With vdW-DF-C09, we obtain for ordered Mg$_{0.5}$Zn$_{1.5}$Pd (space group P6/mmm, hexagonal) a volume of 15.7 Å³/atom. Calculations on Ag2 Al3 Ba1 (space group P6/mmm, hexagonal) with HSE06 yield a volume of 21.7 Å³/atom. Calculations on ordered Sc$_{0.25}$Ga$_{0.25}$Al$_{0.5}$N (space group P$\bar{4}$2m, tetragonal) with AM05 yield a volume of 11.7 Å³/atom. Calculations on Sc1 Se2 Zn1 (space group R$\bar{3}$m, rhombohedral) with HISS yield a volume of 20.7 Å³/atom. With HSE06, we obtain for ordered Mg$_{0.25}$Hg$_{0.25}$Zn$_{0.5}$Se (space group P$\bar{4}$m2, tetragonal) (-3% biaxial strain in the (001) plane) a volume of 24.8 Å³/atom. With GGA-PBEsol, we obtain for As1 In5 N2 P2 (space group R3m, rhombohedral) (+2.4% biaxial strain in the (0001) plane) a volume of 22.3 Å³/atom. Calculations on Ba2 Cl1 O3 Sc1 (space group P4/nmm, tetragonal) with MACE-MPA-0 (machine-learned potential) yield a volume of 19.6 Å³/atom. Calculations on ordered Sr$_{0.5}$Ca$_{0.5}$Ag$_{2}$S$_{2}$ (space group C2/m, monoclinic) with HSE06 yield a volume of 21.7 Å³/atom. With LDA, we obtain for BaZnBiF (space group P4/nmm) a volume of 23.1 Å³/atom. With optB88-vdW, we obtain for Ag1 Au1 Rh1 Y1 (space group Pmmm, orthorhombic) a volume of 18.6 Å³/atom. Calculations on Zr (space group Fm-3m) with LDA yield a volume of 21.6 Å³/atom. As measured, Zr (Im-3m) has a volume of 23.72 Å³/atom (diffraction). Calculations on Ba1 O3 Pb1 (space group C2/m, monoclinic) with r²SCAN yield a volume of 17.7 Å³/atom. Experimentally, it has a volume of 15.47 Å³/atom (diffraction). With PET-OMAD-S (machine-learned potential), we obtain for Na3WO3F3 (space group R3) a volume of 13.5 Å³/atom. Calculations on Mg2 Ni1 O3 (space group Immm, orthorhombic) (-1% uniaxial strain along [100]) with MACE-MPA-0 (machine-learned potential) yield a volume of 9.6 Å³/atom. With GGA-PBEsol, we obtain for Al1 In1 N3 Sc1 (space group P3m1, trigonal) (-1% biaxial strain in the (0001) plane) a volume of 10.5 Å³/atom. With MACE-MPA-0 (machine-learned potential), we obtain for Cu1 Ga3 In2 O6 (space group C2/m, monoclinic) a volume of 12.7 Å³/atom. Calculations on Br6 Cd1 K1 Sb1 (space group P312, trigonal) with GGA-PBEsol yield a volume of 35.2 Å³/atom. With HSE06, we obtain for K1 Na1 S2 Zn1 (space group P3m1, trigonal) a volume of 24.5 Å³/atom. Calculations on Cu1 Ge1 Y1 (space group P6$_{3}$mc, hexagonal) with HSE06 yield a volume of 19.1 Å³/atom. With r²SCAN, we obtain for NbSi4C5 (space group I-4) a volume of 11.1 Å³/atom. Calculations on K3 S2 Se2 Ta1 (space group Fmm2, orthorhombic) with PET-OMAD-S (machine-learned potential) yield a volume of 30.1 Å³/atom. With r²SCAN, we obtain for Mo4C3Si (space group Pmm2) a volume of 11.5 Å³/atom. With LDA, we obtain for Heusler ScCu$_{2}$In (space group Fm$\bar{3}$m, cubic) (-1% biaxial strain in the (001) plane) a volume of 15.1 Å³/atom. Measurements on unstrained ScCu2In (Fm-3m) find a volume of 16.09 Å³/atom (diffraction). With r2SCAN+D3(BJ), we obtain for Cl2 Ga1 I1 (space group C2/m, monoclinic) (at 4.5 GPa) a volume of 26.7 Å³/atom. Calculations on Al2 Ni3 Ta1 (space group P4/mmm, tetragonal) with optPBE-vdW yield a volume of 12.9 Å³/atom. With r2SCAN+D3(BJ), we obtain for ordered In$_{0.2}$Al$_{0.8}$Sb$_{0.6}$As$_{0.4}$ (space group I$\bar{4}$m2, tetragonal) a volume of 27.5 Å³/atom. With r2SCAN+D3(BJ), we obtain for Zn6HfO8 (space group Fm-3m) a volume of 10.6 Å³/atom. With SevenNet-0 (machine-learned potential), we obtain for Co1 Ni1 Si2 Zr1 (space group I$\bar{4}$m2, tetragonal) a volume of 13.7 Å³/atom. With GGA-PBEsol, we obtain for Al2 As1 Ga1 N2 (space group P3m1, trigonal) a volume of 13.7 Å³/atom. Calculations on CS2 (space group Cmce) (at 1.5 GPa) with LDA yield a volume of 18.9 Å³/atom. Calculations on ordered In$_{0.5}$Ga$_{0.5}$As (space group R3m, rhombohedral) with r²SCAN yield a volume of 25.6 Å³/atom. Calculations on Cr5 Pb1 (space group Cmmm, orthorhombic) with MACE-MPA-0 (machine-learned potential) yield a volume of 14.0 Å³/atom.